Computed values

Compound  Symmetry  System  Method  Atomic volume [Å3/atom]  lab value
ZrNiGa  P63/mmc  -  optB88-vdW  16.0  -
Hf3Ta2CrN6  P3m1  -  SOGGA  10.5  -
HfVIr6  Fm-3m  -  SevenNet-0 (machine-learned potential)  14.9  -
Ti4N3  I4/mmm  at 5 GPa  SevenNet-0 (machine-learned potential)  10.7  -
Pb3CdSe4  P4/mmm  P4/mmm order  GFN1-xTB (tight binding)  25.8  -
CrHfCN  Imma  -  r2SCAN  10.8  -
Bi3SbS2Te4  R3m  -  r2SCAN+D3(BJ)  31.1  -
UFe3B2  P6/mmm  (0001) biaxial strain, ε = +3%  PBEsol+SOC  10.7  unstrained UFe3B2 (P6/mmm): volume = 11.04 Å³/atom (diffraction)
CoNiSi4  Pmmn  +1.5% biaxial strain in the (100) plane  WC  13.0  -
ScIn3N4  P-43m  -  SG4  15.1  -
Sb2SSe2  C2/m  at 0.5 GPa  PET-OMat-S+D3(BJ) (machine-learned potential)  25.8  -
La3Cu3Sb4  I-43d  -1.5% biaxial strain in the (110) plane  PET-OMat-S (machine-learned potential)  23.7  -
TaPt5  C2/m  -  SOGGA  15.1  -
tungsten diarsenide  C2/m  -  r2SCAN  16.5  -
DyPtSb  I-4m2  +2% uniaxial strain along [001]  PBEsol  23.5  -
zinc sulfide  P63mc  at 5 GPa  PET-MAD-S 1.6+D3(BJ) (machine-learned potential)  18.2  ZnS (16-layer polytype, P63mc) at ambient pressure: volume = 19.78 Å³/atom (diffraction)